First-principles data

In3GaO6 (space group R3)
functional: mBJ
CBM effective mass: 0.27 m_0

SnGeO4 (space group Cmmm)
functional: rigid-ion Morse (force field)
shear modulus (VRH average): 136.7 GPa
aggregate Young's modulus Y (VRH): 346.2 GPa
ν_VRH: 0.267
isotropic aggregate V_P: 8.041 km s⁻¹
isotropic aggregate V_S: 4.535 km s⁻¹
Debye temperature Θ_D from the average sound velocity: 683.0 K

SnGe4SeTe4 (space group R3m), +1.2% biaxial strain in the (0001) plane
functional: rVV10
remark: doubtful
hole effective mass m_h* harmonically averaged over directions: 0.264 m_0

Zr3Nb2Cr3N8 (space group Pm)
functional: MACE-MPA-0 (machine-learned potential)
lowest Γ-point phonon frequency excluding acoustic modes (imaginary reported as negative): 62.57 cm⁻¹

RuCo2NiSi8 (space group Cm), at 12 GPa
functional: optB88-vdW
atomic volume: 13 Å3/atom

alpha-quartz SiO2 (space group P3221), -1% biaxial strain in the (0001) plane
functional: PBEsol+D3(BJ)
strain energy E_s: 0.685 meV atom⁻¹
average in-plane stress (tensile positive): -0.881 GPa

SiSn (space group F-43m)
functional: GFN1-xTB (tight binding)
bulk modulus B: 64 GPa

cubic perovskite SrCoO3 (space group Pm-3m)
functional: PBE
electronic density of states near the Fermi level (within about 0.2 eV): 0.669 states/eV per atom
spin polarization ratio near the Fermi energy: -75.17 %
maximum local spin moment: 1.835 Bohr magnetons
observed: ordered moment = 2.5 μB (cubic perovskite, single crystal, for Co, high-pressure synthesis)

LaAu (space group Cmcm), at 2 GPa
functional: PBEsol
atomic volume: 26 Å3/atom

CdZn2O3 (space group Cmc2_1), +1% biaxial strain in the (001) plane
functional: PBE
atomic volume: 14 Å3/atom

AlB3As4 (space group P-6m2)
functional: PBE+D3(BJ)
hole effective mass m_h* harmonically averaged over directions: 0.470 m_0

CdMgHg2STe3 (space group Aem2)
functional: PET-OMat-S (machine-learned potential)
isotropic aggregate V_S: 1.496 km s⁻¹
Debye temperature Θ_D from the average sound velocity: 155.4 K

ZnTe (space group F-43m), +2.4% biaxial strain in the (001) plane
functional: PBEsol
remark: without LO-TO splitting
top zone-centre optical mode: 175 cm⁻¹
observed: unstrained ZnTe (F-43m): highest zone-centre phonon = 176.8 cm⁻¹ (inelastic neutron scattering at room temperature)

TiS2 (space group P-3m1)
functional: PBE+D3(BJ)
heat of formation: -1.4 eV per atom
observed: formation enthalpy = -407 kJ/mol, or -1.406 eV/atom (powder, thermochemical tables of Kubaschewski et al.)

Sb3In2GaSe6Te3, atomically thin sheet
functional: PBE
remark: doubtful
conduction band minimum below the vacuum level: 4.0 eV

Ga3P2As (space group Imm2), +2.4% uniaxial strain along [001]
functional: PBE
cell parameter a: 3.921 Å
cell length b: 11.76 Å
lattice parameter c: 5.716 Å
volumetric mass density: 4.359 g cm⁻³
average nearest-neighbour interatomic distance: 2.407 Å
shortest P nearest-neighbour distance: 2.395 Å

Sr3MgPtO6 (space group R-3c), +0.8% uniaxial strain along [1-100]
functional: HSE06@PBE
calculated direct band gap: 4.587 eV

Cs2Sr2Cl3I3 (space group P-4m2)
functional: PBE
remark: doubtful
hole effective mass m_h* harmonically averaged over directions: 3.367 m_0

CuIn (space group Imma), on the lattice of AuIn
functional: PBEsol
average nearest-neighbour interatomic distance: 2.719 Å
mean distance d_avg of the 10 nearest atoms from the Cu site: 2.917 Å

MgCdCa8Se10 (space group P3m1)
functional: PBEsol
heat of formation: -1.7 eV per atom

BaGaSnH (space group P3m1), on the lattice of SrGaSnH
functional: MACE-MPA-0 (machine-learned potential)
lowest Γ-point phonon frequency excluding acoustic modes (imaginary reported as negative): 108.2 cm⁻¹

W4S3Se5 (space group Pm), +2.4% shear strain between [010] and [001]
functional: LDA
calculated direct band gap: 1.177 eV

La3TiBi2O9 (space group Cmmm)
functional: MACE-MPA-0 (machine-learned potential)
heat of formation: -2.3 eV per atom

SnGe4STe4 (space group R3m), +1.5% biaxial strain in the (11-20) plane
functional: rev-vdW-DF2
strain energy E_s: 2.700 meV atom⁻¹
average in-plane stress (tensile positive): 1.099 GPa

Sr2ZrSnO6 (space group Pmna)
functional: PBE
CBM effective mass: 0.39 m_0

Pb2MnNbO6 (space group P2_1/m)
functional: PBE+U
total magnetic moment per atom: 0.4 μ_B/atom

PtNiAgCu5 (space group Pmm2), +1.5% uniaxial strain along [001]
functional: PBE
atomic volume: 13 Å3/atom

Fe2OSe (space group Cmmm), +2% biaxial strain in the (001) plane
functional: PET-OMat-S (machine-learned potential)
atomic volume: 16 Å3/atom

AuCuAl4 (space group Cccm)
functional: r2SCAN
calculated band-gap energy: 0.0 eV

orthorhombic perovskite BaTiO3, +2.4% biaxial strain in the (001) plane
functional: rigid-ion Morse (force field)
remark: doubtful
atomic volume: 13 Å3/atom
observed: unstrained BaTiO3 (Amm2): volume = 12.85 Å³/atom (diffraction)

SrPbTi2O6 (space group P4/mmm), -2.4% biaxial strain in the (001) plane
functional: PBE
remark: doubtful
CBM effective mass: 0.63 m_0

L10 PdZn (space group P4/mmm), +1.6% uniaxial strain along [001]
functional: PBE+SOC
electronic density of states near the Fermi level (within about 0.2 eV): 0.210 states/eV per atom
mean magnitude of the group velocity on the Fermi surface: 11.59 10⁵ m/s